DFT results

MACE-MPA-0 (machine-learned potential) gives Ca2LaPO6 in P21/c a G_VRH of 52.33 GPa, an isotropic Young's modulus in the Voigt–Reuss–Hill (VRH) scheme of 138.6 GPa, a polycrystalline Poisson's ratio ν (Hill average) of 0.324, a vL (polycrystal) of 6.633 km s⁻¹, a S-wave velocity of the polycrystalline material of 3.384 km s⁻¹ and an elastic Debye temperature θD of 485.4 K. LDA+U gives Ba2ZnWO6 (barium zinc tungstate) in #225 a mean atomic volume of 12.8 Å³/atom. Experimentally, Ba2ZnWO6 (Fm-3m) has a volume of 13.37 Å³/atom (diffraction). DFT-HSE06 gives TiZrHf2O8 in #12 (+1.5% isotropic strain within the (001) plane) an electron effective mass m* of 1.07 mₑ. LDA (VWN) predicts that Ag2Pd5Zr in #139 has a DOS within ~0.2 eV of EF of 0.338 states/eV per atom. RPA@r2SCAN predicts that LiGeP in P63mc has a heat of formation of -0.34 eV/atom. DFT-PBEsol gives Pr2O2Se in P-3m1 a mass per unit volume of 7.096 g/cm^3, an average nearest-neighbor distance ⟨dNN⟩ of 2.472 Å, a lattice parameter a of 3.913 Å, a c-axis length of 6.930 Å and an average nearest-neighbor distance at the 6-coordinate Se site of 3.016 Å. Measurements on it find a density of 6.65 g/cm³ (hexagonal) and a = 4.011, c = 7.055 Å (diffraction). HSE06+D3 predicts that CrO2Cl2 in #4 (at 1 GPa) has a mean atomic volume of 20.6 Å³/atom. rVV10 predicts that BiSe2 (bismuth diselenide) in #166 has a mean atomic volume of 28.7 Å³/atom. DFT-PBEsol predicts that HfV2N in Cmmm (on the lattice of HfTi2N) has a DOS within ~0.2 eV of EF of 1.094 states/eV per atom, an average band velocity magnitude at EF of 2.137 10⁵ m/s, a spin polarization near EF of 8.62 % and a maximum atom-resolved spin moment of 0.274 μB. DFT-PBEsol gives Mo2Nb4Si3Ge in #71 a computed bandgap energy of 0.00 eV. PET-OMAD-S (machine-learned potential) gives Sc4ZrLi5 in P4/mmm a mean atomic volume of 19.8 Å³/atom. PBEsol+DMFT predicts that CoRuSi in #129 (-1.5% isotropic strain within the (001) plane) has a largest long-lived d-shell local moment in the paramagnetic state of 0.297 μB, a largest instantaneous d-shell magnetic moment of 1.487 μB and a QP mass enhancement of 1.460. vdW-DF-cx gives Nb5Ba2O9 in #123 a DOS within ~0.4 eV of EF of 0.209 states/eV per atom. WC predicts that PtFe4Hf in #216 (↑↑↓↓ spin order) has a DOS within ~0.2 eV of EF of 1.577 states/eV per atom, a maximum atom-resolved spin moment of 1.642 μB and a total energy with respect to the ferromagnetically initialised state of 215.8 meV per Fe atom. DFT-PBEsol predicts that OsCdBr6 in #148 has a DOS within ~0.2 eV of EF of 0.820 states/eV per atom. DFT-r2SCAN gives Al4SnCo7 in #164 (remark: doubtful) a bulk modulus K of 153 GPa. BEEF-vdW gives PdBr2 (palladium(II) bromide) in #205 a mean atomic volume of 24.0 Å³/atom. As measured, PdBr2 (C2/c) has a volume of 27.39 Å³/atom (diffraction). optPBE-vdW gives MnCu2SiS3Se in #8 (at 2.5 GPa) a maximum atom-resolved spin moment of 4.137 μB. DFT-HSE06 predicts that GaInCu2Ag2Sc2 in #115 has a bulk modulus K of 97 GPa. DFT (LDA) gives TiPt2Se6 in C2/m a mean atomic volume of 20.1 Å³/atom. GLLB-SC gives Zn3Cd3Se5Te in #156 an electron effective mass m* of 0.10 mₑ. N12-SX predicts that ZrHf2S5Se in #156 has a strong optical absorption onset E_onset at 10 μm⁻¹ of 2.597 eV, a reflectivity at 589 nm of 28.33 %, a n(589 nm) of 3.276, an optical constant k at λ = 589 nm of 0.003, a n(193 nm) of 2.671 and an optical constant k at λ = 193 nm of 1.719. PET-OMat-S (machine-learned potential) gives InNi2U2 in #127 (+0.8% isotropic strain within the (001) plane) a strain energy per atom of 0.538 meV per atom and a mean in-plane stress (negative in compression) of 0.536 GPa. DFT-PBEsol predicts that MoGd2O2 in #139 ([001] axis strained uniaxially by +2%) has a mean transverse strain ε_trans of -0.553 %.